DFT results

According to GW (G0W0@PBE), rubidium aluminate (Fd3̄m) has a calculated band gap of 5.74 eV. At the PBE0 level, Cu₂InGaO₄ (P3̄m1) ((0001) in-plane biaxial strain of +1.2%) shows a calculated band gap of 2.38 eV. According to HSE06@PBE, HZO (P4̄m2) has a calculated band gap of 6.29 eV. At the r2SCAN+D3(BJ) level, SnGeSSe3 (P3m1) (-0.8% biaxial strain in the (0001) plane) shows a calculated band gap of 0.31 eV. According to HSE06@PBE, SnSiC2 (P-4m2) (-1% biaxial strain in the (100) plane) has a calculated band gap of 1.85 eV. At the DFT-PBEsol level, Ga₂SbF (R3̄m) shows a calculated band gap of 0.00 eV. According to PBE+D3(BJ), Na (Im-3m) has a calculated band gap of 0.00 eV. Measurements on Na (Im-3m) find a band gap of 0 eV (bcc, a metal, no gap). According to rVV10, WMoSTe₃ (P3m1) (remark: doubtful: the gap is so narrow that the bands may be crossed or inverted) has a calculated band gap of 0.13 eV. According to DFT-PBE, Pt₃Zn₃GaSn (Amm2) has a calculated band gap of 0.00 eV. According to HSE06@PBE, CdSn3O4 (P4mm) has a calculated band gap of 0.94 eV. At the PBE0@PBE level, Ge₈SSe₅Te₂ (Pm) shows a calculated band gap of 1.26 eV. According to DFT-PBEsol, Cd2SSe (P4/mmm) (+1.6% uniaxial strain along [001], other dimensions held) has a calculated band gap of 0.00 eV. According to DFT-PBEsol, a sheet of Bi2Sb2SeTe5 (+3% uniaxial strain along a shortest lattice vector, other dimensions held) has a calculated band gap of 0.49 eV. According to r2SCANh, tin dioxide (P6₂22) has a calculated band gap of 3.52 eV. Experiment gives SnO2 (rutile, P42/mnm) a band gap of 3.5 eV. According to DFT (LDA), Cd₂InGaAl₂O₈ (Pm) has a calculated band gap of 0.86 eV. At the PBE0@PBE level, Ga₅P₂As₃ (Cm) shows a calculated band gap of 2.44 eV. Experiment gives GaAs0.6P0.4 (alloy, F-43m) a band gap of 1.91 eV (300 K). According to r2SCANh, Sr₂TiSnO₆ (P4/mmm) has a calculated band gap of 3.19 eV. At the HSE06@PBE level, SrSnMoO6 (P312) shows a calculated band gap of 3.80 eV. At the DFT-PBE level, α-lithium antimonide (at 4.5 GPa) shows a calculated band gap of 0.28 eV. When Li3Sb (hexagonal, P63/mmc) is measured, the band gap is 1.0 eV (n-type). According to DFT-PBEsol, Ge3Si3N8 (Imm2) (-1% biaxial strain in the (001) plane) has a calculated band gap of 1.98 eV. According to TPSS, aluminum arsenide has a calculated band gap of 1.54 eV. Measurements on it find a band gap of 2.16 eV (approximate). At the HSE06@PBE level, Ag₄GeCS₆ (Cm) shows a calculated band gap of 1.54 eV. According to HSE06@PBE, Al₂B₂N₃As (P6̄m2) has a calculated band gap of 0.93 eV. According to DFT-PBEsol, LiBiSe₃ (R3̄c) has a calculated band gap of 0.00 eV.